When La2O2Se [P-3m1] (-2% biaxial strain in the (0001) plane) is calculated with DFT-PBE, the strain along the (0001) plane normal is 1.644 %.
When L10 NiFe (+1.5% uniaxial strain parallel to [100]) is calculated with DFT-PBEsol, the magnetization M is 1.59 Bohr magnetons per atom. Experimentally, unstrained Fe0.5Ni0.5 (alloy, Fm-3m) has a saturation moment per atom of 1.65 μB (magnetisation).